Relaxed structures from a DFT study of Co on Li's site in LiTaO3 (R3c)

They can include metastable forms and reference structures, such as a clean host or a free molecule. Learned potentials proposed many of the starting structures, and made any amorphous part.

A periodic cell (CoLi15O48Ta16, charge +3, atomic moments summing to 2.9 μB), relaxed in r2SCAN with forces of up to 0.13 eV/Å left:
80
Lattice="5.1374 -8.8982 0 -5.1374 -8.8982 0 -5.1374 -2.9661 -9.201" pbc="T T T"
Li -2.63 -16.296 -9.163
Li -5.141 -11.907 -9.18
Co -0.071 -11.901 -8.958
Ta -5.145 -14.825 -8.471
Ta -7.65 -10.353 -8.478
Ta -2.655 -10.291 -8.525
Ta -5.18 -6.042 -8.527
O -4.545 -4.284 -7.665
O -1.459 -11.698 -7.646
O -4.225 -19.512 -7.528
O -4.129 -16.141 -7.519
O -6.792 -15.034 -7.522
O -1.656 -15.029 -7.524
O -4.496 -13.286 -7.529
O -6.688 -11.694 -7.519
O -4.179 -10.585 -7.498
O -7.069 -8.857 -7.503
O -1.924 -8.836 -7.537
O -4.15 -7.219 -7.502
Li -7.692 -13.332 -6.966
Li -5.133 -17.773 -6.932
Li -2.577 -13.359 -6.911
Li -5.148 -8.892 -6.768
Ta -2.594 -16.308 -6.164
Ta -5.124 -11.883 -6.167
Ta -2.564 -7.395 -6.169
Ta 0.01 -11.842 -6.07
O -3.611 -17.633 -5.217
O -3.21 -14.782 -5.194
O -6.13 -13.186 -5.192
O -0.973 -13.203 -5.203
O -3.471 -12.092 -5.217
O -5.756 -10.331 -5.238
O -0.705 -10.34 -5.194
O -3.581 -8.711 -5.234
O -6.075 -7.629 -5.231
O -0.931 -7.608 -5.195
O -3.209 -5.847 -5.229
O -3.476 -3.135 -5.195
Li -5.121 -14.821 -4.628
Li -2.643 -10.376 -4.569
Li -7.668 -10.323 -4.622
Li -5.12 -5.981 -4.617
Ta -2.572 -13.374 -3.866
Ta -5.147 -8.89 -3.888
Ta -0.05 -8.872 -3.886
Ta -2.531 -4.437 -3.888
O -1.668 -18.007 -2.954
O -1.579 -14.684 -2.862
O -4.222 -13.567 -2.908
O 0.94 -13.542 -2.893
O -1.952 -11.82 -2.891
O -4.13 -10.214 -2.942
O 0.974 -10.21 -2.906
O -1.665 -9.081 -2.872
O 0.629 -7.367 -2.904
O -4.497 -7.345 -2.949
O -1.57 -5.772 -2.902
O -1.91 -2.916 -2.889
Li -2.592 -16.337 -2.411
Li -5.105 -11.855 -2.388
Li -2.6 -7.4 -2.338
Li -0.036 -11.848 -2.241
Ta 0.071 -14.782 -1.634
Ta -2.592 -10.41 -1.6
Ta 2.487 -10.359 -1.641
Ta -0.023 -5.952 -1.628
O -0.626 -13.327 -0.609
O -3.621 -11.707 -0.637
O 1.56 -11.67 -0.618
O -0.971 -10.591 -0.605
O -3.426 -8.882 -0.56
O 1.945 -8.812 -0.639
O -1.017 -7.279 -0.626
O -3.474 -6.15 -0.618
O 1.668 -6.116 -0.636
O -0.68 -4.397 -0.628
O -0.896 -1.536 -0.588
O -0.827 -16.33 -0.545
Li -2.53 -13.297 0.001

A periodic cell (CoLi15O48Ta16, charge +3, atomic moments summing to 4.7 μB), relaxed in r2SCAN with forces of up to 0.55 eV/Å left:
80
Lattice="5.1374 -8.8982 0 -5.1374 -8.8982 0 -5.1374 -2.9661 -9.201" pbc="T T T"
Li -7.674 -16.287 -9.184
Li -2.612 -16.284 -9.175
Li -5.139 -11.903 -9.192
Co -0.003 -11.86 -9.075
Ta -5.147 -14.824 -8.462
Ta -7.623 -10.336 -8.487
Ta -2.657 -10.32 -8.484
Ta -5.154 -6.024 -8.488
O -4.249 -19.549 -7.593
O -1.504 -11.689 -7.591
O -4.541 -4.345 -7.594
O -4.131 -16.148 -7.521
O -6.797 -15.034 -7.519
O -1.659 -15.035 -7.525
O -4.498 -13.281 -7.528
O -6.709 -11.702 -7.521
O -4.213 -10.574 -7.492
O -7.068 -8.856 -7.495
O -1.922 -8.838 -7.532
O -4.146 -7.246 -7.497
Li -5.138 -17.787 -6.931
Li -7.713 -13.341 -6.929
Li -2.575 -13.339 -6.941
Li -5.143 -8.889 -6.76
Ta -2.594 -16.305 -6.163
Ta -5.138 -11.88 -6.165
Ta -2.561 -7.399 -6.163
Ta -0.008 -11.864 -6.085
O -3.604 -17.635 -5.219
O -3.232 -14.781 -5.196
O -6.14 -13.188 -5.196
O -0.992 -13.212 -5.202
O -3.486 -12.087 -5.212
O -5.768 -10.329 -5.233
O -0.682 -10.332 -5.204
O -3.582 -8.715 -5.228
O -6.078 -7.626 -5.227
O -0.926 -7.608 -5.193
O -3.204 -5.856 -5.218
O -3.485 -3.14 -5.199
Li -5.143 -14.823 -4.609
Li -2.63 -10.373 -4.606
Li -7.681 -10.332 -4.615
Li -5.116 -5.975 -4.618
Ta -2.582 -13.389 -3.889
Ta -5.147 -8.893 -3.885
Ta -0.041 -8.866 -3.888
Ta -2.535 -4.426 -3.887
O -1.664 -18 -2.939
O -1.58 -14.685 -2.875
O -4.216 -13.563 -2.902
O 0.933 -13.534 -2.9
O -1.926 -11.833 -2.906
O -4.129 -10.22 -2.939
O 0.977 -10.207 -2.9
O -1.666 -9.085 -2.876
O -4.498 -7.351 -2.941
O 0.624 -7.362 -2.903
O -1.564 -5.753 -2.902
O -1.906 -2.906 -2.883
Li -2.595 -16.33 -2.366
Li -5.112 -11.862 -2.368
Li -2.584 -7.377 -2.381
Li -0.008 -11.853 -2.249
Ta -2.552 -10.471 -1.653
Ta 0.061 -14.762 -1.648
Ta 2.476 -10.357 -1.648
Ta -0.007 -5.928 -1.604
O -0.866 -16.289 -0.572
O -0.627 -13.313 -0.615
O -3.607 -11.695 -0.625
O 1.567 -11.667 -0.61
O -0.959 -10.591 -0.612
O -3.415 -8.902 -0.574
O 1.945 -8.818 -0.629
O -1.021 -7.275 -0.628
O -3.489 -6.163 -0.62
O 1.661 -6.131 -0.622
O -0.665 -4.375 -0.63
O -0.88 -1.496 -0.571

A periodic cell (CoLi37O114Ta38, charge +6), relaxed in r2SCAN:
190
Lattice="7.706 10.3812 4.6005 12.8434 -1.483 -4.6005 -5.1374 11.8642 -4.6005" pbc="T T T"
O 8.392 8.915 -7.451
O 8.614 11.719 -7.466
O 6.073 10.515 -7.448
Li 5.096 8.888 -6.869
Li 10.283 8.877 -6.854
Li 7.712 13.384 -6.858
Ta 7.701 10.379 -6.237
Ta 10.282 5.912 -6.146
Ta 2.531 10.367 -6.148
Ta 10.27 14.905 -6.147
O 12.172 2.965 -5.18
O 9.263 4.603 -5.205
O 6.787 5.719 -5.212
O 11.926 5.702 -5.21
O 4.508 7.472 -5.219
O 9.639 7.453 -5.198
O 1.536 9.06 -5.193
O 11.815 9.074 -5.23
O -0.964 10.223 -5.176
O 4.195 10.174 -5.2
O 9.305 10.178 -5.157
O 1.919 11.921 -5.209
O 7.077 11.877 -5.159
O 12.198 11.925 -5.218
O 4.118 13.508 -5.211
O 9.268 13.534 -5.215
O 6.772 14.608 -5.23
O 11.917 14.631 -5.209
O 6.718 9.096 -5.15
O 9.611 16.356 -5.14
O 11.917 17.964 -5.132
Li 10.244 2.939 -4.572
Li 2.563 7.421 -4.624
Li 7.713 7.419 -4.635
Li 12.831 7.406 -4.576
Li -0.013 11.895 -4.582
Li 5.133 11.86 -4.628
Li 10.259 11.881 -4.648
Li 7.687 16.318 -4.562
Li 12.875 16.305 -4.56
Ta 10.226 -0.049 -3.852
Ta 7.68 4.418 -3.886
Ta 12.824 4.433 -3.854
Ta 5.121 8.891 -3.879
Ta 10.294 8.886 -3.872
Ta -2.599 13.425 -3.858
Ta 2.538 13.384 -3.889
Ta 7.708 13.371 -3.896
Ta 12.876 13.354 -3.891
Ta 10.266 17.813 -3.871
Ta -0.026 8.894 -3.85
Ta 15.472 17.792 -3.845
Li 15.408 5.951 -3.22
Li 7.704 10.389 -3.211
O 8.618 -0.203 -2.914
O 5.758 1.524 -2.898
O 10.924 1.502 -2.945
O 3.568 3.132 -2.922
O 8.706 3.105 -2.927
O 13.854 3.133 -2.903
O 6.046 4.222 -2.906
O 11.18 4.235 -2.908
O 3.201 5.967 -2.918
O 8.34 5.964 -2.898
O 13.482 5.973 -2.922
O 0.971 7.571 -2.901
O 6.112 7.577 -2.884
O 11.294 7.584 -2.901
O -1.674 8.676 -2.912
O 3.47 8.691 -2.904
O 8.624 8.683 -2.906
O 13.787 8.683 -2.915
O 0.618 10.431 -2.907
O 5.766 10.435 -2.909
O 10.918 10.422 -2.892
O 16.045 10.446 -2.929
O -1.615 12.029 -2.946
O 3.55 12.039 -2.905
O 8.713 12.039 -2.909
O 13.854 12.036 -2.9
O 0.886 13.145 -2.934
O 16.337 13.138 -2.899
O 6.067 13.154 -2.895
O 11.204 13.161 -2.902
O -1.934 14.874 -2.905
O 3.194 14.888 -2.897
O 8.329 14.892 -2.896
O 13.493 14.899 -2.928
O 0.999 16.475 -2.889
O 6.139 16.498 -2.923
O 11.285 16.497 -2.895
O 16.402 16.47 -2.904
O 3.483 17.577 -2.93
O 8.634 17.605 -2.891
O 13.784 17.619 -2.933
O 10.9 19.349 -2.898
Li 2.537 10.389 -2.354
Li 10.267 14.877 -2.358
Li 7.675 1.481 -2.26
Li 5.131 5.907 -2.277
Li 10.302 5.929 -2.323
Li -0.023 5.988 -2.287
Li 12.848 10.364 -2.256
Li 5.141 14.848 -2.266
Li 15.41 14.813 -2.255
Li 7.737 19.253 -2.296
Li -0.003 14.849 -2.244
Ta 0.034 3.091 -1.67
Ta 17.839 7.36 -1.654
Ta 5.209 20.682 -1.654
Ta 10.265 2.928 -1.606
Ta 5.105 2.954 -1.578
Ta 2.551 7.396 -1.62
Ta 7.713 7.36 -1.641
Ta 12.898 7.396 -1.576
Ta 15.425 11.85 -1.568
Ta -0.06 11.887 -1.618
Ta 5.071 11.895 -1.642
Ta 10.327 11.913 -1.646
Ta 2.58 16.343 -1.566
Ta 7.697 16.346 -1.577
Ta 12.869 16.341 -1.609
O 1.613 0.003 -0.65
O 4.043 1.614 -0.653
O 17.122 11.603 -0.652
O 1.625 2.757 -0.617
O 6.758 2.757 -0.609
O 4.495 4.484 -0.594
O 9.618 4.486 -0.631
O 1.553 6.099 -0.59
O 6.685 6.095 -0.612
O 11.836 6.114 -0.608
O 4.152 7.187 -0.557
O 9.323 7.229 -0.6
O 14.513 7.235 -0.578
O 1.948 8.9 -0.554
O 6.981 8.901 -0.559
O 12.244 8.946 -0.618
O 17.357 8.942 -0.629
O 19.74 10.293 -0.616
O 9.343 10.505 -0.566
O 4.148 10.558 -0.613
O 14.42 10.557 -0.579
O 1.627 11.671 -0.645
O 6.771 11.737 -0.561
O 11.921 11.656 -0.611
O 4.493 13.405 -0.611
O 9.618 13.365 -0.592
O 14.779 13.385 -0.608
O 1.566 15.018 -0.603
O 6.679 15.032 -0.606
O 11.854 14.993 -0.627
O 4.204 16.116 -0.584
O 9.335 16.101 -0.601
O 1.94 17.93 -0.648
O 7.043 17.888 -0.633
O 4.123 19.458 -0.617
O 1.74 20.837 -0.631
Li 7.697 13.447 -0.259
Li 10.371 8.843 -0.211
Li 5.032 8.856 -0.177
Li 7.686 4.44 0.024
Li 12.865 13.326 0.023
Li 2.572 13.391 0.023
Li 2.571 4.483 0.051
Li 15.385 8.905 0.066
Li 5.153 17.78 0.055
Ta 7.71 10.38 0.362
Ta 2.513 10.472 0.642
Ta 10.347 14.833 0.645
Ta 5.161 5.905 0.72
Ta 10.243 5.867 0.655
Ta 12.836 10.383 0.723
Ta 5.124 14.827 0.73
O 3.629 9.11 1.638
O 3.49 5.721 1.679
O 5.791 7.473 1.72
O 10.852 7.487 1.667
O 13.827 9.068 1.708
O 11.16 10.179 1.706
O 6.14 13.478 1.719
O 8.634 14.585 1.676
O 5.775 16.353 1.7
O 8.524 9.179 1.89
O 6.248 10.259 1.899
O 8.322 11.708 1.892
Li 7.702 7.352 2.282
Li 5.07 11.89 2.285
Li 10.321 11.892 2.275
Co 7.683 10.385 3.139

A periodic cell (CoLi15O48Ta16, charge +4, net moment 2 μB), relaxed in HSE06 with forces of up to 0.15 eV/Å left:
80
Lattice="5.1374 -8.8982 0 -5.1374 -8.8982 0 -5.1374 -2.9661 -9.201" pbc="T T T"
Li -2.62 -16.28 -9.179
Li -5.109 -11.94 -9.168
Co 0.014 -11.814 -8.823
Ta -5.147 -14.835 -8.462
Ta -7.577 -10.367 -8.532
Ta -2.634 -10.3 -8.516
Ta -5.14 -6.071 -8.47
O -4.282 -19.597 -7.635
O -1.439 -11.721 -7.621
O -4.532 -4.278 -7.627
O -4.128 -16.128 -7.508
O -6.797 -15.056 -7.525
O -1.64 -15.026 -7.528
O -4.524 -13.296 -7.519
O -6.684 -11.679 -7.502
O -4.143 -10.62 -7.488
O -7.118 -8.883 -7.489
O -1.938 -8.847 -7.514
O -4.152 -7.242 -7.472
Li -5.149 -17.776 -6.978
Li -7.67 -13.335 -6.967
Li -2.605 -13.382 -6.913
Li -5.151 -8.931 -6.751
Ta -2.603 -16.321 -6.158
Ta -5.108 -11.893 -6.152
Ta -2.567 -7.395 -6.156
Ta -0.006 -11.875 -6.016
O -3.622 -17.629 -5.211
O -3.19 -14.792 -5.183
O -6.132 -13.16 -5.162
O -0.961 -13.219 -5.157
O -3.469 -12.121 -5.205
O -5.722 -10.33 -5.239
O -0.69 -10.34 -5.201
O -3.576 -8.692 -5.205
O -6.086 -7.65 -5.232
O -0.93 -7.595 -5.186
O -3.184 -5.848 -5.212
O -3.485 -3.127 -5.174
Li -7.644 -10.316 -4.712
Li -5.113 -14.801 -4.647
Li -2.657 -10.392 -4.589
Li -5.104 -6.014 -4.605
Ta -5.155 -8.892 -3.881
Ta -0.087 -8.832 -3.91
Ta -2.532 -4.433 -3.867
Ta -2.559 -13.4 -3.848
O -1.682 -18.029 -2.964
O -4.213 -13.596 -2.899
O 0.954 -13.558 -2.874
O -1.997 -11.832 -2.869
O -4.153 -10.203 -2.918
O 0.911 -10.232 -2.904
O -1.674 -9.084 -2.874
O -4.525 -7.352 -2.937
O 0.612 -7.384 -2.887
O -1.56 -5.747 -2.876
O -1.576 -14.678 -2.829
O -1.906 -2.914 -2.847
Li -5.087 -11.89 -2.501
Li -2.585 -16.343 -2.422
Li -2.611 -7.384 -2.372
Li -0.093 -11.901 -2.232
Ta 2.375 -10.345 -1.738
Ta 0.09 -14.801 -1.608
Ta -2.594 -10.398 -1.604
Ta -0.001 -5.928 -1.628
O -0.6 -13.331 -0.604
O -3.677 -11.649 -0.621
O 1.573 -11.637 -0.597
O -0.995 -10.609 -0.6
O 1.986 -8.83 -0.643
O -0.988 -7.284 -0.616
O -3.455 -6.158 -0.62
O 1.667 -6.143 -0.62
O -0.642 -4.382 -0.604
O -0.785 -16.325 -0.479
O -3.409 -8.879 -0.533
O -0.841 -1.327 -0.488
Li -2.512 -13.301 -0.02

A periodic cell (CoLi15O48Ta16, charge +3, net moment 1 μB), relaxed in HSE06 with forces of up to 0.22 eV/Å left:
80
Lattice="5.1374 -8.8982 0 -5.1374 -8.8982 0 -5.1374 -2.9661 -9.201" pbc="T T T"
Li -7.671 -16.26 -9.195
Li -2.634 -16.291 -9.169
Co -0.012 -11.847 -8.851
Ta -5.148 -14.825 -8.476
Ta -7.609 -10.374 -8.538
Ta -2.634 -10.298 -8.53
Ta -5.188 -6.012 -8.535
O -4.31 -19.585 -7.656
O -4.54 -4.268 -7.652
O -1.452 -11.727 -7.645
O -4.134 -16.127 -7.519
O -1.649 -15.056 -7.528
O -6.781 -15.041 -7.521
O -4.518 -13.288 -7.531
O -6.697 -11.681 -7.516
O -4.151 -10.602 -7.499
O -7.13 -8.893 -7.505
O -1.95 -8.834 -7.533
O -4.154 -7.171 -7.501
Li -2.588 -13.374 -6.962
Li -5.163 -17.763 -6.943
Li -7.685 -13.337 -6.942
Li -5.15 -8.89 -6.779
Ta -2.604 -16.316 -6.166
Ta -5.12 -11.884 -6.166
Ta -2.567 -7.386 -6.167
Ta -0.008 -11.868 -6.042
O -3.623 -17.631 -5.223
O -3.202 -14.795 -5.189
O -6.138 -13.16 -5.182
O -0.971 -13.216 -5.187
O -3.478 -12.109 -5.218
O -5.741 -10.334 -5.241
O -0.684 -10.346 -5.197
O -3.59 -8.691 -5.237
O -6.091 -7.65 -5.241
O -0.949 -7.623 -5.189
O -3.189 -5.84 -5.221
O -3.491 -3.129 -5.193
Li -5.136 -14.829 -4.654
Li -2.647 -10.373 -4.586
Li -7.667 -10.32 -4.606
Li -5.11 -6.004 -4.617
Ta -2.57 -13.382 -3.863
Ta -5.148 -8.895 -3.89
Ta -0.039 -8.88 -3.871
Ta -2.54 -4.426 -3.868
O -1.656 -18.014 -2.955
O -4.124 -10.206 -2.952
O -4.518 -7.347 -2.958
O -1.585 -14.674 -2.852
O -4.215 -13.568 -2.903
O 0.948 -13.561 -2.88
O -1.963 -11.83 -2.893
O 0.993 -10.177 -2.883
O -1.656 -9.096 -2.871
O 0.613 -7.359 -2.906
O -1.566 -5.75 -2.895
O -1.922 -2.91 -2.87
Li -2.591 -16.35 -2.41
Li -5.103 -11.845 -2.396
Li -2.605 -7.395 -2.419
Li -0.016 -11.844 -2.243
Ta 0.06 -14.812 -1.611
Ta -2.602 -10.422 -1.603
Ta 2.531 -10.335 -1.603
Ta -0.004 -5.927 -1.639
O -0.605 -13.334 -0.606
O -3.622 -11.703 -0.641
O 1.576 -11.637 -0.602
O -0.984 -10.602 -0.613
O 1.94 -8.796 -0.649
O -1.003 -7.273 -0.627
O -3.468 -6.163 -0.635
O 1.656 -6.122 -0.626
O -0.665 -4.383 -0.631
O -0.818 -16.329 -0.517
O -3.441 -8.905 -0.543
O -0.877 -1.45 -0.528
Li 0.018 -8.962 -0.008

A periodic cell (CoLi15O48Ta16, charge +2), relaxed in HSE06 with forces of up to 0.12 eV/Å left:
80
Lattice="5.1374 -8.8982 0 -5.1374 -8.8982 0 -5.1374 -2.9661 -9.201" pbc="T T T"
Li -7.67 -16.275 -9.184
Li -2.616 -16.305 -9.184
Li -5.111 -11.913 -9.189
Co 0.003 -11.864 -8.832
Ta -5.138 -14.831 -8.481
Ta -7.636 -10.379 -8.521
Ta -2.605 -10.325 -8.519
Ta -5.168 -5.995 -8.521
O -4.279 -19.565 -7.628
O -1.463 -11.721 -7.625
O -4.526 -4.302 -7.628
O -4.126 -16.134 -7.522
O -1.638 -15.057 -7.527
O -6.773 -15.048 -7.526
O -4.509 -13.295 -7.53
O -6.689 -11.684 -7.521
O -4.152 -10.611 -7.506
O -7.114 -8.888 -7.509
O -1.942 -8.841 -7.532
O -4.142 -7.19 -7.505
Li -5.147 -17.779 -6.926
Li -2.576 -13.369 -6.926
Li -7.686 -13.346 -6.928
Li -5.136 -8.899 -6.8
Ta -2.59 -16.316 -6.167
Ta -5.121 -11.888 -6.167
Ta -2.556 -7.395 -6.167
Ta 0.002 -11.867 -6.07
O -3.606 -17.629 -5.222
O -3.193 -14.79 -5.203
O -6.134 -13.166 -5.195
O -0.973 -13.205 -5.194
O -3.476 -12.105 -5.22
O -5.738 -10.335 -5.241
O -0.667 -10.345 -5.2
O -3.58 -8.702 -5.235
O -6.081 -7.647 -5.235
O -0.938 -7.629 -5.196
O -3.182 -5.851 -5.227
O -3.487 -3.14 -5.196
Li -5.134 -14.83 -4.627
Li -2.626 -10.377 -4.574
Li -7.666 -10.334 -4.577
Li -5.107 -5.986 -4.577
Ta -2.564 -13.371 -3.862
Ta -5.138 -8.899 -3.888
Ta -0.02 -8.893 -3.863
Ta -2.554 -4.436 -3.861
O -1.646 -18.02 -2.954
O -4.507 -7.353 -2.956
O -1.57 -14.671 -2.873
O -4.205 -13.573 -2.905
O 0.951 -13.57 -2.897
O -1.954 -11.828 -2.9
O -4.117 -10.209 -2.949
O 1.006 -10.186 -2.893
O -1.645 -9.099 -2.877
O 0.623 -7.364 -2.906
O -1.554 -5.751 -2.901
O -1.919 -2.916 -2.882
Li -2.575 -16.353 -2.354
Li -5.1 -11.852 -2.36
Li -2.597 -7.389 -2.361
Li 0 -11.866 -2.251
Ta 0.032 -14.847 -1.584
Ta -2.593 -10.403 -1.586
Ta 2.567 -10.35 -1.585
Ta 0.003 -5.936 -1.621
O 1.945 -8.811 -0.65
O -0.86 -16.273 -0.555
O -0.6 -13.328 -0.615
O -3.604 -11.709 -0.643
O 1.581 -11.653 -0.608
O -0.967 -10.602 -0.61
O -3.387 -8.909 -0.555
O -1.006 -7.268 -0.627
O -3.465 -6.165 -0.644
O 1.659 -6.137 -0.624
O -0.647 -4.389 -0.63
O -0.885 -1.508 -0.553

A periodic cell (CoLi15O48Ta16, charge +1, net moment 3 μB), relaxed in HSE06:
80
Lattice="5.1374 -8.8982 0 -5.1374 -8.8982 0 -5.1374 -2.9661 -9.201" pbc="T T T"
Li -7.684 -16.305 -9.179
Li -2.583 -16.305 -9.178
Li -5.13 -11.888 -9.185
Co 0.006 -11.863 -9.116
Ta -5.138 -14.831 -8.473
Ta -7.662 -10.361 -8.481
Ta -2.609 -10.356 -8.481
Ta -5.143 -5.983 -8.484
O -4.214 -19.513 -7.557
O -4.517 -4.381 -7.561
O -4.125 -16.134 -7.515
O -6.773 -15.049 -7.519
O -1.634 -15.049 -7.518
O -4.51 -13.294 -7.523
O -6.698 -11.684 -7.511
O -1.545 -11.688 -7.549
O -4.204 -10.592 -7.508
O -7.07 -8.852 -7.512
O -1.942 -8.847 -7.522
O -4.133 -7.238 -7.503
Li -5.134 -17.795 -6.902
Li -2.572 -13.348 -6.903
Li -2.57 -4.452 -6.901
Li -5.137 -8.899 -6.822
Ta -2.573 -16.313 -6.171
Ta -5.135 -11.875 -6.17
Ta -2.56 -7.415 -6.17
Ta 0 -11.868 -6.136
O -3.579 -17.624 -5.219
O -3.197 -14.783 -5.213
O -6.139 -13.175 -5.206
O -0.993 -13.183 -5.213
O -3.495 -12.086 -5.217
O -5.755 -10.336 -5.222
O -0.636 -10.337 -5.22
O -3.572 -8.716 -5.217
O -6.073 -7.635 -5.217
O -0.927 -7.628 -5.209
O -3.19 -5.877 -5.223
O -3.497 -3.171 -5.214
Li -7.69 -10.366 -4.584
Li -2.585 -10.38 -4.579
Li -5.123 -5.954 -4.585
Li 0.005 -5.932 -4.595
Ta -2.574 -13.362 -3.879
Ta -5.138 -8.9 -3.879
Ta -0.009 -8.891 -3.88
Ta -2.558 -4.45 -3.879
O -1.634 -18.014 -2.92
O -1.566 -14.652 -2.903
O -4.205 -13.563 -2.913
O 0.937 -13.559 -2.918
O -1.936 -11.821 -2.923
O -4.127 -10.203 -2.916
O 1.003 -10.202 -2.915
O -1.632 -9.113 -2.911
O -4.509 -7.366 -2.923
O 0.631 -7.367 -2.915
O -1.563 -5.756 -2.906
O -1.937 -2.92 -2.914
Li -5.134 -11.858 -2.306
Li -0.001 -11.863 -2.273
Li -2.577 -7.422 -2.299
Li 2.572 -7.425 -2.298
Ta 0.024 -14.808 -1.595
Ta -2.556 -10.416 -1.596
Ta 2.54 -10.38 -1.597
Ta 0.002 -5.937 -1.594
O -0.977 -16.149 -0.61
O -0.618 -13.299 -0.62
O -3.577 -11.692 -0.618
O 1.565 -11.682 -0.614
O -0.933 -10.601 -0.617
O -3.213 -8.864 -0.62
O 1.948 -8.841 -0.627
O -0.998 -7.247 -0.615
O -3.492 -6.151 -0.619
O 1.641 -6.142 -0.615
O -0.63 -4.402 -0.62
O -0.932 -1.673 -0.614

A periodic cell (CoLi15O48Ta16, net moment 2 μB), relaxed in HSE06 with forces of up to 0.10 eV/Å left:
80
Lattice="5.1374 -8.8982 0 -5.1374 -8.8982 0 -5.1374 -2.9661 -9.201" pbc="T T T"
Li -5.139 -11.863 -9.186
Li -7.697 -7.415 -9.187
Li -2.563 -7.423 -9.187
Co 0.01 -11.857 -8.885
Ta -5.138 -14.832 -8.496
Ta -7.715 -10.376 -8.491
Ta -2.577 -10.391 -8.49
Ta -5.127 -5.933 -8.488
O -4.199 -19.419 -7.462
O -4.121 -16.124 -7.524
O -6.767 -15.06 -7.53
O -1.618 -15.032 -7.52
O -4.521 -13.296 -7.533
O -6.719 -11.679 -7.516
O -1.623 -11.718 -7.465
O -4.216 -10.597 -7.532
O -1.933 -8.871 -7.524
O -7.069 -8.84 -7.536
O -4.125 -7.25 -7.527
O -4.442 -4.444 -7.466
Li -2.597 -13.374 -6.86
Li -5.138 -8.9 -6.888
Li -0.008 -8.858 -6.855
Li -2.532 -4.464 -6.86
Ta -2.558 -16.321 -6.194
Ta -5.138 -11.859 -6.192
Ta 0.001 -11.866 -6.17
Ta -2.574 -7.425 -6.192
O -3.572 -17.608 -5.22
O -3.188 -14.778 -5.237
O -6.148 -13.171 -5.232
O -0.991 -13.176 -5.2
O -3.511 -12.085 -5.22
O -5.763 -10.331 -5.229
O -0.636 -10.344 -5.201
O -3.572 -8.726 -5.224
O -6.065 -7.63 -5.223
O -0.929 -7.639 -5.231
O -3.181 -5.892 -5.225
O -3.502 -3.167 -5.199
Li -2.564 -19.267 -4.586
Li -2.576 -10.388 -4.583
Li -5.122 -5.94 -4.586
Li 0.005 -5.934 -4.59
Ta -2.566 -13.357 -3.889
Ta -5.138 -8.9 -3.885
Ta -0.007 -8.9 -3.886
Ta -2.567 -4.443 -3.888
O -1.638 -18.013 -2.934
O -1.569 -14.659 -2.914
O -4.199 -13.567 -2.922
O 0.936 -13.564 -2.927
O -1.939 -11.819 -2.929
O -4.128 -10.208 -2.93
O 1.007 -10.202 -2.921
O -1.637 -9.105 -2.918
O -4.504 -7.364 -2.937
O 0.627 -7.369 -2.925
O -1.561 -5.75 -2.918
O -1.928 -2.922 -2.92
Li 0 -11.865 -2.294
Li -2.562 -7.403 -2.299
Li 2.559 -7.42 -2.294
Li 0.012 -2.976 -2.291
Ta 0.008 -14.829 -1.597
Ta -2.565 -10.394 -1.599
Ta 2.564 -10.383 -1.596
Ta 0 -5.935 -1.582
O -1.011 -16.122 -0.627
O -0.62 -13.301 -0.633
O -3.574 -11.693 -0.629
O 1.566 -11.686 -0.627
O -0.934 -10.6 -0.628
O -3.174 -8.853 -0.631
O 1.943 -8.848 -0.632
O -1.005 -7.232 -0.614
O 1.633 -6.152 -0.614
O -3.496 -6.145 -0.627
O -0.617 -4.404 -0.619
O -0.939 -1.71 -0.623

A periodic cell (CoLi15O48Ta16, charge +6), relaxed in HSE06 with forces of up to 0.13 eV/Å left:
80
Lattice="5.1374 -8.8982 0 -5.1374 -8.8982 0 -5.1374 -2.9661 -9.201" pbc="T T T"
Li -7.651 -7.381 -9.127
Li -5.443 -11.797 -9.026
Ta -5.123 -14.807 -8.488
Ta -5.074 -5.929 -8.463
Ta -7.803 -10.307 -8.407
Ta -2.652 -10.29 -8.243
O -4.108 -16.099 -7.462
O -4.516 -13.264 -7.465
O -6.778 -11.66 -7.496
O -4.3 -10.583 -7.458
O -7.132 -8.83 -7.483
Li -5.195 -8.823 -7.466
O -4.083 -7.21 -7.461
O -6.729 -15.027 -7.419
O -1.561 -15.024 -7.431
O -1.84 -8.829 -7.43
O -4.517 -4.437 -7.358
O -4.221 -19.417 -7.322
O -1.721 -11.631 -7.237
Li -7.708 -13.313 -7.094
Li -2.575 -13.367 -6.965
Li -5.101 -17.731 -6.815
Ta -2.638 -16.264 -6.184
Ta -5.146 -11.944 -6.158
Ta -0.039 -11.864 -6.222
Ta -2.486 -7.353 -6.178
Li -5.168 -5.83 -5.383
O -3.223 -14.751 -5.168
O -6.174 -13.237 -5.203
O -5.858 -10.358 -5.179
O -3.475 -8.793 -5.175
O -6.045 -7.566 -5.171
O -3.545 -17.547 -5.116
O -1.019 -13.11 -5.065
O -3.607 -12.059 -5.075
Li -7.828 -10.399 -5.144
O -0.915 -7.615 -5.123
O -3.256 -5.972 -5.096
O -3.578 -3.215 -5.063
O -0.532 -10.378 -4.984
Li -2.458 -10.47 -4.812
Li 0.011 -5.952 -4.481
Ta -5.112 -8.903 -4.236
Ta -2.527 -4.529 -3.974
Ta -2.612 -13.418 -3.872
Ta -0.027 -8.835 -3.825
Li 0.053 -11.797 -3.422
O -1.924 -11.819 -2.886
O -1.566 -5.744 -2.85
O -1.628 -14.693 -2.774
O -4.192 -13.58 -2.803
O 0.937 -13.496 -2.838
O 1.097 -10.089 -2.766
O -1.616 -9.069 -2.756
O 0.644 -7.341 -2.81
O -1.884 -3.016 -2.845
O -1.353 -18.088 -2.747
O -4.18 -10.091 -2.713
O -4.652 -7.609 -2.593
Li -2.571 -16.379 -2.525
Li -2.503 -7.356 -2.269
Li 0.049 -3.038 -2.268
Ta 0.02 -14.604 -1.723
Ta 2.594 -10.59 -1.73
Ta -2.411 -10.516 -1.638
Co -5.087 -9.044 -1.495
Ta -0.01 -5.948 -1.522
O 2.644 -8.566 -0.704
O -0.751 -1.61 -0.724
O -3.619 -8.952 -0.587
O 3.931 -7.924 -0.59
O -1.137 -7.215 -0.561
O -3.669 -6.277 -0.572
O -0.64 -13.354 -0.485
O -3.502 -11.652 -0.526
O -0.932 -10.536 -0.478
O -0.605 -4.379 -0.524
O 1.676 -11.6 -0.445
O 1.575 -6.175 -0.415
Li 2.552 -4.453 -0.007
